Simulation summary

Compound; Symmetry; System; experiment; Functional; Remark; Result
Pb2Ge5Si5; P3m1; -; -; r²SCAN; -; density of states within about 0.4 eV of the Fermi level 0.083 states/eV per atom
SnPbGe2; Cm; -; -; r2SCAN+D3(BJ); -; density of states within about 0.4 eV of the Fermi level 0.092 states/eV per atom
NbVN2; Ama2; -; -; GGA-PBE; -; "density of states within about 0.4 eV of the Fermi level 0.332 states/eV per atom; energy relative to the P-6m2 order -20.18 meV/atom"
W3GeO8; Pmmm; -; -; r2SCAN+rVV10; -; density of states within about 0.4 eV of the Fermi level 0.377 states/eV per atom
FeCr2S4; Fd-3m; 5 GPa; FeCr2S4 (Fd-3m) at ambient pressure: ordered moment 4.2 μB (powder, for Fe, neutron diffraction); vdW-DF-cx; -; "density of states within about 0.4 eV of the Fermi level 0.504 states/eV per atom; spin polarisation near the Fermi level 79.93 %; largest spin moment on one atom 2.869 μB"
CuIn5Se8; F-43m; -; -; TPSS; -; density of states within about 0.4 eV of the Fermi level 0.271 states/eV per atom
Co3NiSb3As5; Pm; -; -; AM05; -; density of states within about 0.4 eV of the Fermi level 0.406 states/eV per atom
FeZnTe2; P-4m2; +2.4% uniaxial strain parallel to [110]; -; rev-vdW-DF2; doubtful; density of states within about 0.4 eV of the Fermi level 0.805 states/eV per atom